First-principles data

compound  symmetry  case  lab value  method  result
B2 AlPt  -  -  -  r2SCAN  shear modulus 37 GPa; Young's modulus 105 GPa
SnFeCsS₃  No. 63  -  -  r²SCAN linear response, mean field  mean-field Néel temperature T_N from linear-response theory 675 K
Y₂H₃  No. 166  -  -  PBE  net magnetization 0.00 Bohr magnetons per atom
WBPS₂  No. 164  -  -  r²SCAN+rVV10  mean atomic volume 15.8 Å³/atom
Mo₂Tl₃Cl₉  No. 160  -  -  r²SCAN+U  mean atomic volume 27.9 Å³/atom
beta-TiAl₂O₅  -  -  -  HSE06  calculated VBM–CBM gap 4.84 eV
FePdF5  P-1  -  -  r2SCAN  max. atomic moment 3.87 μ_B; energy of the lowest non-ferromagnetic order relative to the ferromagnetic state 19 meV per magnetic atom
CuCr₂O₁₂S₂  No. 2  -  -  r2SCAN  formation energy -1.50 eV per atom
Ni₃Co₂Th  No. 191  -  -  r2SCAN  mean atomic volume 14.0 Å³/atom
VK₂Cl₆  No. 139  -  -  r²SCAN+U  mean atomic volume 25.9 Å³/atom
InYb₂  No. 62  -  -  r2SCAN  calculated VBM–CBM gap 0.00 eV
Ni₂KF₆  No. 225  -  -  r²SCAN+U  net magnetization 0.33 Bohr magnetons per atom
LiAgCuF4  I-4  -  -  r2SCAN  formation energy -1.94 eV per atom
Ba2HfSnO6  Fm-3m  -  -  an optimally tuned hybrid (PBE-based)  tuned short-range exact-exchange admixture 25.0 %; ⟨r²⟩ − ⟨r⟩² of the Wannier function used for tuning 1.41 Å²
Pr₄Ra₃O₉  No. 146  -  -  the Hubbard-I limit (on PBEsol, with multiplets scaled to measurement)  Hubbard-I f-ion valence 3; energy cost of promoting an electron from the occupied bands into the f states within Hubbard-I 5.5 eV
ε-ZrH₂  No. 139  compare: elements  volume = 9.25 Å³/atom (diffraction), formation enthalpy = -40.4 kcal/mol (single crystal, 298.15 K)  PBEsol  volume calculated with the PBEsol functional 8.93 Å³/atom; PBEsol formation enthalpy ΔH_f at 0 K -0.674 eV per atom